First-principles data

SevenNet-0+D3(BJ) (machine-learned potential) gives Al3As2Sb (space group P3m1) (under biaxial strain of -1% in the (0001) plane) (remark: without LO-TO splitting) a highest-frequency Γ mode without LO–TO splitting of 347 1/cm.
DFT-PBEsol gives CrNbO4 (space group Pmn21) (remark: without LO-TO splitting) a highest-frequency Γ mode without LO–TO splitting of 683 1/cm.
PET-OMat-S (machine-learned potential) gives NbSnBi intermetallic (space group Cc) (remark: without LO-TO splitting) a highest-frequency Γ mode without LO–TO splitting of 204 1/cm.
rigid-ion Morse (force field) gives Li2O (space group Fm-3m) (+2.4% biaxial strain in the (001) plane) (remark: without LO-TO splitting) a highest-frequency Γ mode without LO–TO splitting of 531 1/cm. When unstrained Li2O (antifluorite, Fm-3m) is measured, the highest zone-centre phonon is 520 cm⁻¹ (powder, Raman spectroscopy).
PET-OMat-S (machine-learned potential) predicts that praseodymium zinc titanium oxide (Pr2ZnTiO6) (space group Fm-3m) (remark: without LO-TO splitting) has a highest-frequency Γ mode without LO–TO splitting of 805 1/cm.
MACE-MPA-0 (machine-learned potential) predicts that AgIn intermetallic (space group P-6m2) (remark: without LO-TO splitting) has a highest-frequency Γ mode without LO–TO splitting of 138 1/cm.
DFT-PBEsol gives nickel phosphide (Ni3P) (space group Pm-3m) (remark: without LO-TO splitting) a highest-frequency Γ mode without LO–TO splitting of 318 1/cm.
DFT-PBE predicts that zinc-blende GaN (remark: without LO-TO splitting) has a highest-frequency Γ mode without LO–TO splitting of 513 1/cm. Experimentally, it has a highest zone-centre phonon of 552 cm⁻¹.
DFT-r2SCAN gives nickel boride (NiB) (space group P6_3/mmc) (remark: without LO-TO splitting) a highest-frequency Γ mode without LO–TO splitting of 1000 1/cm.
DFT-PBE predicts that Li2Ba2PAs (space group Pmm2) (remark: without LO-TO splitting) has a highest-frequency Γ mode without LO–TO splitting of 359 1/cm.
MACE-MPA-0 (machine-learned potential) gives Li2PbSn intermetallic (space group P4/mmm) (uniaxial [110] strain of +3%) (remark: without LO-TO splitting) a highest-frequency Γ mode without LO–TO splitting of 270 1/cm.
PET-OMat-S (machine-learned potential) gives ordered Cd0.5Zn0.5Te (space group P-4m2) (under biaxial strain of -1.2% in the (110) plane) (remark: without LO-TO splitting) a highest-frequency Γ mode without LO–TO splitting of 164 1/cm.
SevenNet-0 (machine-learned potential) gives Zn4SSe2Te (space group P3m1) (remark: without LO-TO splitting) a highest-frequency Γ mode without LO–TO splitting of 259 1/cm.
rVV10 gives α-SnO (space group P4/nmm) (under biaxial strain of +2% in the (001) plane) (remark: without LO-TO splitting) a highest-frequency Γ mode without LO–TO splitting of 396 1/cm.
DFT-PBE gives ordered Cd0.5Zn0.5S (space group P-4m2) (uniaxial [100] strain of -4.5%) (remark: without LO-TO splitting) a highest-frequency Γ mode without LO–TO splitting of 302 1/cm.
DFT-PBE predicts that Y2CoAl8 intermetallic (space group P4/mmm) (remark: without LO-TO splitting) has a highest-frequency Γ mode without LO–TO splitting of 381 1/cm.